First-principles data

a (102)-oriented AlNb4Ti surface in P4/mmm was studied in LDA, where its WF equals 4.37 eV. Within r²SCAN, NbTiCrO6 in P-42_1m is found to have a compression modulus of 221 GPa. VIn3Zn2O9 in Cm was studied in HSE06, where its ΔE_f equals -1.78 eV/atom. VCa2O4 in Pbam was studied in r2SCAN+U, where its compression modulus equals 144 GPa. Within PBEsol, a (110)-oriented lithium orthotantalate surface in C2/m (remark: may be polar) is found to have a γ_surf of 1.39 J/m². Within r2SCAN+rVV10, Pb2BaO in P4/nmm is found to have a crystallographic density D_x of 9.14 g cm⁻³, a cohesive energy E_c of 4.13 eV/atom and a density of states at the Fermi level of 0.309 per eV per atom. Within r²SCAN, the (221) surface of Ta2NbB2 in Cmmm is found to have a WF of 4.38 eV. LuScO3 in R-3 (temperature: 300) was studied in Boltzmann equation in PET-MAD, on a structure that the potential relaxed and DFT didn't, where its average κ_L at 300 K (MLIP, BTE) equals 9.23 W/mK, its phonon thermal conductivity in the direction of highest conductivity at 300 K from Boltzmann transport calculations with an ML potential equals 9.66 W/mK, its lowest principal lattice thermal conductivity (LTC) at 300 K from a phonon BTE calculation with a machine learning potential (MLP) equals 9.02 W/mK, its κ_L anisotropy (max/min) at 300 K from the phonon BTE with an ML potential equals 1.07, its direction-averaged LTC in the isotopically pure limit at 300 K (MLP-based phonon BTE) equals 9.24 W/mK and its phonon ⟨Γ/ω⟩ at 300 K (MLIP, BTE) equals 1.61 %. Measurements on LuScO3 (cubic sesquioxide, Ia-3) find a thermal conductivity of 3.9 W/(m K) (single crystal, undoped). molybdenum trioxide in Pbcm was studied in r2SCAN+U, where its V/N equals 13.4 Å³/atom. In experiments on MoO3 (Pnma), the volume is 12.69 Å³/atom (diffraction). a (10-13)-oriented Hg2Li surface in P6_222 was studied in r²SCAN, where its γ_surf equals 0.46 J/m². IrLaB in P2_1/c was studied in PBEsol, where its ΔE_f equals -0.65 eV/atom. zavaritskite (bismuth oxyfluoride) in P4/nmm was studied in HSE06, where its calculated E_g equals 4.55 eV. Experimentally, it has a band gap of 3.93 eV (powder, diffuse reflectance).